First-principles data

SevenNet-l3i5 (machine-learned potential) gives cubic Cs2NaCdF6 (space group Fm-3m, no. 225) (pressure: 4 GPa) (remark: without LO-TO splitting) a top zone-centre optical mode of 402 1/cm.
LDA gives TiCoSb (space group P4/nmm) (remark: without LO-TO splitting) a top zone-centre optical mode of 277 1/cm. In experiments on TiCoSb (half-Heusler, F-43m), the highest zone-centre phonon is 264 cm⁻¹ (300 K, Raman spectroscopy).
GGA-PBEsol predicts that orthorhombic GaAl2N3 (space group Imm2, no. 44) (+1.5% [001] uniaxial strain) (remark: without LO-TO splitting) has a top zone-centre optical mode of 714 1/cm.
PET-MAD-S 1.6 (machine-learned potential) predicts that TiVNb6 (space group P4/mmm) (remark: without LO-TO splitting) has a top zone-centre optical mode of 219 1/cm.